* Mn$_{2}$CoAuGe$_{2}$ (No. 187): MACE-MPA-0 (machine-learned potential) (remark: not the ground state; without LO-TO splitting) highest zone-center phonon frequency 244 cm-1
* Sc$_{2}$AuZnGe$_{2}$ (No. 25): MACE-MPA-0 (machine-learned potential) (remark: without LO-TO splitting) highest zone-center phonon frequency 247 cm-1
* rock-salt YBi (Fm-3m): r²SCAN (remark: without LO-TO splitting) highest zone-center phonon frequency 139 cm-1
* layered LiCoO2 (R-3m), +1.5% uniaxial strain along [0001], other dimensions held: PET-OMAD-S (machine-learned potential) (remark: without LO-TO splitting) highest zone-center phonon frequency 588 cm-1; vs measured: unstrained LiCoO2 (rhombohedral layered, R-3m): highest zone-centre phonon = 595 cm⁻¹ (Raman spectroscopy)